r²SCAN gives a neutral missing P atom (next to 4 Ga) in Ga3AlP3Sb [No. 160] (simulation box of 32 atoms) a mean outward NN displacement Δr around the defect of -0.524 Å and a maximum atomic displacement in the host lattice of 2.247 Å. HSE06 predicts that KAlTi2O6 [No. 15] has a calculated electronic band gap of 5.08 eV. GGA-PBEsol predicts that the (101) surface of LaCoAs2 [P4/nmm] (10.9 Å film) has a calculated electronic band gap of 0.00 eV. GGA-PBEsol gives RbKCl2F12 [No. 148] a volume per atom of 15.2 Å³ per atom. r²SCAN gives Mg2Al3GaO8 [No. 166] (remark: doubtful) a hole effective mass (harmonic mean over directions) of 2.147 m0. GGA-PBEsol gives Ce substituting for W in scheelite-type BaWO4 [I41/a] (1 in 4) a substitution energy of 3.03 eV. LDA gives a (10-10) slab of Sc6ZnBi2 [No. 189] (6.7 Å slab) an electronic DOS in a window of about ±0.2 eV centered on the Fermi energy of 1.675 states/eV per atom. r2SCAN+D3(BJ) predicts that molybdenum ditelluride [No. 11] has a volume per atom of 25.7 Å³ per atom. Experimentally, MoTe2 (P63/mmc) has a volume of 24.96 Å³/atom (diffraction). HSE06 predicts that the (110) surface of Sr2OsH6 [Fm-3m] (5.3 Å film) has a film thickness measured between the outermost atomic centers of 4.731 Å and a shortest interatomic contact of 1.720 Å. HISS+SOC gives the (100) surface of BaAl2S4 [P4/nbm] (3.8 Å film) an ionization energy of 6.91 eV. r2SCAN+rVV10 gives a (001) slab of ZrIrGa2 [No. 63] (12.8 Å slab) a surface energy σ of 2.01 J/m^2. r²SCAN predicts that Ti3Ag [No. 129] has an a of 2.896 Å, a cell length c of 16.43 Å, a calculated density of 6.062 g/cm3, a mean nearest-neighbor separation of 2.868 Å and a shortest interatomic contact of 2.840 Å. r²SCAN gives a neutral missing Fe atom (next to 4 Fe and 4 Si) in triiron silicide [No. 123] (simulation box of 32 atoms) an electronic DOS in a window of about ±0.4 eV centered on the Fermi energy of 0.758 states/eV per atom, a degree of spin polarisation around E_F of -26.19 %, a total spin magnetic moment of the cell of 47.93 μB and a maximum local spin moment of 2.658 μB. GGA-PBEsol gives a (010) slab of FrZnI3 [No. 36] (14.7 Å slab) a conduction band minimum below the vacuum level of 2.85 eV. HSE06 predicts that the (11-20) surface of CaMg5P4 [P-3m1] (4.2 Å film) has a conduction band minimum below the vacuum level of 2.82 eV. rMS-RPBEl gives a neutral Ca vacancy in CaRh3GaGe [P-6m2] (36-atom cell, from the pure elements) (remark: doubtful: it includes the strain energy of another functional's geometry) a formation enthalpy of 4.07 eV. GGA-PBEsol gives the (010) surface of Ta2SnO6 [C2/m] (7.7 Å film) a calculated electronic band gap of 2.52 eV. r²SCAN gives a (11-20) slab of Pb2SnSSe2 [No. 164] (8.5 Å slab) a surface energy σ of 0.24 J/m^2. GGA-PBEsol predicts that ScHf4Rh5 [P4/mmm] has an electronic DOS in a window of about ±0.2 eV centered on the Fermi energy of 0.864 states/eV per atom. HSE06 predicts that CrMoF6 [No. 148] has a calculated largest spacing between adjacent energy levels near the Fermi level of 2.949 eV, a calculated energy separation between the highest filled and lowest empty states of 2.949 eV and a maximum local spin moment of 2.441 μB. HSE06 predicts that a (0001) film of Sc2Ni6Si (about 11 Å thick (on the ordered crystal's own axes), with Pd for the outermost Ni) has an electron work function of 4.33 eV. r2SCAN+D3(BJ)-ATM+SOC gives the (001) surface of AgAl [P21/m] (19.9 Å film) (remark: doubtful: it includes the strain energy of another functional's geometry) a surface energy σ of 1.19 J/m^2. HSE06 gives PdAu6Cu [P4/mmm] an electronic DOS in a window of about ±0.4 eV centered on the Fermi energy of 0.244 states/eV per atom. HSE06+D3(BJ) predicts that a neutral Te-on-Hg antisite defect in HgTeSe2 [No. 12] (simulation box of 36 atoms) has a calculated largest spacing between adjacent energy levels near the Fermi level of 0.557 eV and a calculated energy separation between the highest filled and lowest empty states of 0.557 eV.